[r2SCAN+rVV10] Sr3Cl2F4 in I4/mmm: enthalpy of formation = -3.88 eV per atom
[RPBE] nickel monophosphide (NiP) in No. 61, compare: mixture: RPBE equilibrium volume = 13.08 A^3/atom, ΔE_f (RPBE) = -0.400 eV per atom [lab value: volume 12.72 Å³/atom (diffraction)]
[r2SCAN+U] FeAsO₃ in No. 14: calculated density = 3.80 g/cm^3, ΔE vs. competing phases = 105 meV/atom
[r2SCAN] Y₆Ni₂₃ intermetallic in No. 225, (100) surface: surface energy σ = 1.81 J m⁻²
[the study of a defect (r2SCAN+rVV10, along one configuration coordinate)] LiBeB5As in C2/m, Ge on As's site: room-temperature linewidth of the acceptor emission band = 0.29 eV, Huang–Rhys parameter S of the defect center = 2.4
[r2SCAN] vanadium gallium carbide (V₅GaC₂) in No. 71: enthalpy of formation = -0.48 eV per atom
[r2SCAN] tantalum platinum carbide (Ta₄PtC₃) in No. 194, (0001) surface: surface energy σ = 2.24 J m⁻²
[HSE06] AgPb4V3O12 in P-3: V/N = 16.6 A^3/atom